First-principles data

Q: What does revPBE give for Si2GeO6 [No. 21] (remark: doubtful: it includes the strain energy of another functional's geometry)?
A: The formation energy is -2.2 eV per atom.

Task: estimate the r2SCAN result for the (11-20) surface of In2PAs [R3m] (10.6 Å film).
Answer: electron affinity 4.0 eV

Q: What does PET-OMat-S (machine-learned potential) give for a (11-20)-oriented surface of LiNiOS [No. 160] (4.6 Å film)?
A: The surface energy is 0.9 J/m².

Task: estimate the PBEsol result for CuMnO2 [No. 2].
Answer: largest spin moment on one atom 3.051 μB
Experimentally, CuMnO2 (P-1) has an ordered moment of 3.05 μB (triclinic, magnetically ordered, powder, for Mn, earlier neutron diffraction).

Q: What does PBEsol give for LaSi2TaO8 [No. 119] (remark: doubtful)?
A: The electron effective mass is 2.15 electron masses.

Q: What does PBE give for a (110)-oriented surface of TiGeSi [No. 22] (4.3 Å film)?
A: The mean distance to the nearest neighbour is 2.518 Å, the distance between the film's outermost nuclei is 3.290 Å and the shortest distance between two atoms is 2.505 Å.

Q: What does PBEsol give for a (110)-oriented surface of FeCo2Pt [No. 47] (6.3 Å film)?
A: The computed band gap is 0.0 eV.

Task: estimate the PBEsol result for tetragonal TlS [No. 140] (remark: doubtful).
Answer: mean electronic relative permittivity 10.12 and long-wavelength refractive index (mean over directions) 3.181

Q: What does PW91 give for a film, in (0001) orientation, of Pb (about 12 Å thick, with Li for the outermost Pb) (remark: doubtful)?
A: The density of states within about 0.2 eV of the Fermi level is 0.643 states/eV per atom.

Task: estimate the PBE0@PBE result for a neutral Se vacancy in rhombohedral GeSe [R3m] (32-atom cell).
Answer: computed widest gap near the Fermi level 1.341 eV and computed gap between filled and empty levels 1.341 eV
In experiments on undoped GeSe (Pnma), the band gap is 1.0 eV (single crystal, optical absorption).

Task: estimate the PBE result for CuNiS2 [No. 156].
Answer: density of states within about 0.4 eV of the Fermi level 0.515 states/eV per atom

Q: What does optB86b-vdW give for the (110) surface of B2 NiAl [Pm-3m] (12.3 Å film) (remark: doubtful: it includes the strain energy of another functional's geometry)?
A: The surface energy is 1.9 J/m².

Task: estimate the PBE result for the (010) surface of WMo [Cmmm] (11.2 Å film).
Answer: surface energy 3.0 J/m²

Q: What does CHGNet 0.3.0 (machine-learned potential) give for the (11-20) surface of L11 CoPt [R-3m] (5.3 Å film)?
A: The surface energy is 1.4 J/m².

Task: estimate the PET-OMat-S (machine-learned potential) result for a neutral Ga_{Sb} center (site 1 of 5) in Ga3In2Sb5 [No. 160] (30-atom cell, from the pure elements).
Answer: formation energy 1.0 eV

Q: What does PET-OMAD-S (machine-learned potential) give for PdPtSn8 [No. 21]?
A: The shear modulus (Hill average) is 21.08 GPa, the Young's modulus (Hill average) is 57.09 GPa, the highest zone-centre vibration of the computed cell is 159.5 cm⁻¹, the energy of mixing from PtSn4 and PdSn4 in the Ccce structure is 0.448 meV/atom, the Poisson's ratio (Hill average) is 0.354 and the longitudinal speed of sound in a polycrystal is 3.244 km/s.